optPBE-vdW predicts that Sc2AsSb in R-3m, rhombohedral (P2/m ordering, 50% unlike pairs) has a density of states within about 0.4 eV of the Fermi level of 0.209 states/eV per atom.

DFT-r2SCAN predicts that In5CaO8 in F-43m, cubic (under 5 GPa) has a density of states within about 0.4 eV of the Fermi level of 0.084 states/eV per atom.

rVV10 gives TaTe2 in Pa-3, cubic a density of states within about 0.4 eV of the Fermi level of 1.295 states/eV per atom and an energy relative to the octahedral (1T) structure of 353.9 meV/atom.

DFT-r2SCAN predicts that Sc3Y3AsTe5 in Cm, monoclinic has a density of states within about 0.4 eV of the Fermi level of 0.493 states/eV per atom.

mBEEF predicts that KTi2PbO6 in C2/c has a density of states within about 0.4 eV of the Fermi level of 0.193 states/eV per atom.

DFT-r2SCAN gives W2Mo2NbCrC6 in Cm (-2.4% biaxial strain in the (001) plane) a density of states within about 0.4 eV of the Fermi level of 0.322 states/eV per atom and a mean in-plane stress, positive in tension of -19.81 GPa.

vdW-DF-cx predicts that Cu3CaSi2 in P63/mmc, hexagonal has a density of states within about 0.4 eV of the Fermi level of 0.336 states/eV per atom.

optB88-vdW gives Ni4Pt3Fe4Mn in Pmmm, orthorhombic a density of states within about 0.4 eV of the Fermi level of 0.897 states/eV per atom, a spin polarisation near the Fermi level of -47.88 % and a largest spin moment on one atom of 3.300 μB.

DFT-HSE06 predicts that PbPt6Ta in Cmmm, orthorhombic (ordered variant in P4/mmm) has a density of states within about 0.4 eV of the Fermi level of 0.380 states/eV per atom.

MS-B86bl predicts that RuCo2Ni2Si10 in R3m (at 6 GPa) has a density of states within about 0.4 eV of the Fermi level of 0.253 states/eV per atom.

DFT-r2SCAN predicts that HfSc2Ba3O9 in P-3m1, trigonal ((0001) plane strained biaxially by -1%) has a density of states within about 0.4 eV of the Fermi level of 0.786 states/eV per atom, an energy relative to the unstrained cell of 2.475 meV/atom and a mean in-plane stress, positive in tension of -2.442 GPa.

TM gives BaEu2Cu6Al3 in C2/m (+2.4% biaxial strain in the (010) plane) a density of states within about 0.4 eV of the Fermi level of 1.521 states/eV per atom, a spin polarisation near the Fermi level of 65.50 % and a largest spin moment on one atom of 6.461 μB.

rev-vdW-DF2 predicts that NbGeC2 in P3m1, trigonal ((0001) plane strained biaxially by +2%) has a density of states within about 0.4 eV of the Fermi level of 0.327 states/eV per atom.

optB88-vdW gives MoW4TaN6 in P3m1, trigonal a density of states within about 0.4 eV of the Fermi level of 0.680 states/eV per atom.

DFT-r2SCAN predicts that In6PBi2Sb3 in Cm (+3% uniaxial strain along [001], other dimensions held) has a density of states within about 0.4 eV of the Fermi level of 0.081 states/eV per atom, an energy relative to the unstrained cell of 6.766 meV/atom and a uniaxial stress, positive in tension of 2.057 GPa.

optPBE-vdW gives CrSnS2 in R-3m (spins up-up-down) a density of states within about 0.4 eV of the Fermi level of 0.552 states/eV per atom, a spin polarisation near the Fermi level of 20.73 %, a largest spin moment on one atom of 2.780 μB and an energy relative to the parallel start of 1.728 meV per Cr atom.

Experiment gives unstrained USb2 (P4/nmm) an ordered moment of 1.9 μB (single crystal, for U, elastic neutron scattering). WC predicts that USb2 in P4/nmm, tetragonal (uniaxial strain ∥ [100]: +1.5%, transverse dimensions constant) has a density of states within about 0.4 eV of the Fermi level of 2.183 states/eV per atom and a largest spin moment on one atom of 1.813 μB.

DFT-PBEsol gives CrPd4Au3 in I4/mmm (spins alternating (101) planes) a density of states within about 0.4 eV of the Fermi level of 0.874 states/eV per atom, a largest spin moment on one atom of 3.043 μB and an energy relative to the ferromagnetic start of 13.72 meV per Cr atom.

DFT-r2SCAN gives TaV5Nb in P-1 (at 20 GPa) a density of states within about 0.4 eV of the Fermi level of 1.312 states/eV per atom.

LDA (VWN) predicts that Y5LaSb6 in C2/m, monoclinic has a density of states within about 0.4 eV of the Fermi level of 0.173 states/eV per atom.

DFT-HSE06 predicts that Sn5S2Se4Te4 in P3m1, trigonal has a density of states within about 0.4 eV of the Fermi level of 0.214 states/eV per atom.

DFT-r2SCAN predicts that VMnPt4Al2 in P4mm (+1.5% shear strain between [100] and [001]) has a density of states within about 0.4 eV of the Fermi level of 0.386 states/eV per atom and a largest spin moment on one atom of 3.912 μB.

DFT-r2SCAN gives Fe3LaGe2 in P63/mmc, hexagonal (nonmagnetic calculation) a density of states within about 0.4 eV of the Fermi level of 1.377 states/eV per atom and an energy relative to the ferromagnetic start of 849.1 meV per Fe atom.

rev-vdW-DF2 gives Mn2TaS6 in C2/m, monoclinic (nonmagnetic calculation) a density of states within about 0.4 eV of the Fermi level of 0.904 states/eV per atom and an energy relative to the ferromagnetic start of 397.8 meV per Mn atom.

DFT-HSE06 predicts that Co3Fe in P4/mmm, tetragonal (fixed FeRu3 cell) has a density of states within about 0.4 eV of the Fermi level of 0.395 states/eV per atom, a spin polarisation near the Fermi level of -3.66 % and a largest spin moment on one atom of 3.600 μB.

DFT-r2SCAN gives VNiO4 in C2/m, monoclinic (uniaxial [010] strain of -1.5%) a density of states within about 0.4 eV of the Fermi level of 0.190 states/eV per atom, a spin polarisation near the Fermi level of 91.21 %, a largest spin moment on one atom of 0.908 μB, an energy relative to the unstrained cell of 1.351 meV/atom and a uniaxial stress, positive in tension of -3.331 GPa.

DFT (LDA) gives Ca2Sc3Se6 in C2/m a density of states within about 0.4 eV of the Fermi level of 0.361 states/eV per atom.

r2SCAN+D3(BJ) predicts that Nb2Zr3Se10 in C2/m, monoclinic has a density of states within about 0.4 eV of the Fermi level of 0.336 states/eV per atom.

DFT-PBEsol gives Cd2Co2AuRhTa2 in P-4m2, tetragonal ((110) plane strained biaxially by +3%) a density of states within about 0.4 eV of the Fermi level of 0.663 states/eV per atom, a spin polarisation near the Fermi level of 0.36 %, a largest spin moment on one atom of 0.987 μB, an energy relative to the unstrained cell of 26.49 meV/atom and a mean in-plane stress, positive in tension of 9.191 GPa.

DFT (LDA) predicts that Sn8SiC7 in P3m1, trigonal (under 2 GPa) has a density of states within about 0.4 eV of the Fermi level of 0.268 states/eV per atom.

DFT-PBEsol predicts that Co6PtIrSi4 in Pm, monoclinic ((001) plane strained biaxially by -0.5%) has a density of states within about 0.4 eV of the Fermi level of 0.840 states/eV per atom, a spin polarisation near the Fermi level of -11.45 %, a largest spin moment on one atom of 0.616 μB, an energy relative to the unstrained cell of 0.552 meV/atom and a mean in-plane stress, positive in tension of -1.624 GPa.

DFT-r2SCAN predicts that V3TaB4 in Cm, monoclinic (ordered variant in Cm) has a density of states within about 0.4 eV of the Fermi level of 0.299 states/eV per atom.